{"compound": "zinc-blende BP", "space_group": "F-43m, cubic", "method": "LDA", "harmonic mean of the directional hole effective masses [m_0]": 0.284}
{"compound": "Pt₂Al₃", "space_group": "P-3m1, trigonal", "method": "PBEsol", "V/N [Å³/atom]": 16}
{"compound": "Al₂NP", "space_group": "Pmc2₁, orthorhombic", "method": "PET-OMat-S (machine-learned potential)", "ΔH_f [eV atom⁻¹]": -0.9}
{"compound": "SiC", "space_group": "P3m1, trigonal", "system": "(0001) biaxial strain, ε = +0.75%", "method": "PBE0@PBE", "calculated E_g (direct) [eV]": 3.976, "measured": "unstrained SiC (3C, F-43m): smallest direct gap = 6.0 eV (298 K)"}
{"compound": "rock-salt TaC", "space_group": "Fm-3m", "system": "-0.8% biaxial strain in the (001) plane", "method": "r2SCAN", "electronic DOS in a window of about ±0.2 eV centered on the Fermi energy [states/eV per atom]": 0.300, "average v_F [10⁵ m/s]": 10.07, "directionally averaged bare plasma frequency [eV]": 8.532, "basal-plane Drude plasma energy ħω_p [eV]": 8.566, "Drude ħω_p (c-axis component) [eV]": 8.464, "product of resistivity and electron mean free path, averaged over directions [10⁻¹⁶ Ω m²]": 6.911, "measured": "unstrained TaC (Fm-3m): plasma energy = 7.9 eV (fit to optical phase data)"}
{"compound": "Al", "system": "-1% [001] uniaxial strain", "method": "PBE", "V/N [Å³/atom]": 16, "measured": "unstrained Al (Fm-3m): volume = 16.41 Å³/atom (diffraction)"}
{"compound": "ZnO", "space_group": "F-43m", "system": "at 5 GPa", "method": "HSE06@PBE", "calculated E_g (direct) [eV]": 2.542, "measured": "ZnO (zinc blende, F-43m) at ambient pressure: band gap = 3.27 eV"}
{"compound": "Mg₃Cd", "space_group": "P6₃/mmc, hexagonal", "method": "r2SCAN", "V/N [Å³/atom]": 21}
{"compound": "CaRu₂P₂", "space_group": "I4/mmm, tetragonal", "method": "PET-OMat-S (machine-learned potential)", "V/N [Å³/atom]": 16}
{"compound": "CoTiAl₃", "space_group": "P3m1, trigonal", "method": "revPBE", "remark": "doubtful: it includes the strain energy of another functional's geometry", "ΔH_f [eV atom⁻¹]": -0.3}
{"compound": "rock-salt LaSe", "method": "SevenNet-l3i5 (machine-learned potential)", "ΔH_f [eV atom⁻¹]": -2.0, "measured": "formation enthalpy = -405 kJ/mol (cubic, 298 K)"}
{"compound": "zircon-type LuPO₄", "space_group": "I4₁/amd, tetragonal", "system": "at a pressure of 3 GPa", "method": "PBEsol", "volume strain ε_V [%]": -1.843}